trigonal Ta2HfC3 (P-3m1), neutral missing tantalum atom (V_Ta), 24-atom cell, chemical potentials of the pure elements; LDA (remark: doubtful: it includes the strain energy of another functional's geometry); formation energy 6.3 eV
YAuO2 (P63/mmc), neutral Y-on-Au antisite, under -1.5% of biaxial strain in the (0001) plane, 32-atom cell, from the pure elements; RPBE (remark: doubtful: it includes the strain energy of another functional's geometry); formation energy -2.2 eV
GaAlNAs (R3m), Sn substituting for Al, 1 in 7; r²SCAN; density of states within about 0.4 eV of the Fermi level 0.092 states/eV per atom
zinc-blende BAs, tellurium atom occupying an arsenic lattice site (Te_As), dopant: Te, 3.7%; GFN1-xTB (tight binding); calculated widest gap near the Fermi level 1.307 eV; calculated gap between filled and empty levels 0.000 eV [measured: undoped BAs (zincblende, F-43m): band gap = 1.83 eV (single crystal, UV-Vis transmission)]
trigonal CuNiCo(11-20) surface (P3m1), 3.7-Å-thick slab; PBEsol; work function 4.5 eV
monoclinic TaZr2HfS8 (P2), two-dimensional crystal, 2 layers thick; PBE+D3(BJ); work function 5.3 eV
monoclinic ZrGeSi4N8 (Pm); PBEsol; hole mass (harmonic mean over directions) 1.295 m_e
3R-MoS2, two-dimensional crystal, 2 layers thick; HSE06 (remark: doubtful); ionization potential 5.9 eV [measured: MoS2 (2H monolayer, P63/mmc): ionisation energy = 6.02 eV (monolayer, UPS)]
monoclinic Bi2Pb2Te5 (Cm); PBE (remark: doubtful: it includes the strain energy of another functional's geometry); formation energy -0.3 eV/atom [measured: Bi2Pb2Te5 (P-3m1): formation enthalpy = -225 kJ/mol]
Sn3SiO8 (R-3), neutral O vacancy (next to 3 Sn), 24-atom cell, from the pure elements; PBEsol; formation energy 2.9 eV
trigonal In2PAs(11-20) surface (P3m1), 6.4-Å-thick slab; PET-OMat-S (machine-learned potential); surface energy 0.5 J/m2
Fe, (001) film, about 9 Å thick, with Cu for the outermost Fe; PBEsol; magnetic moment 1.5 μB/atom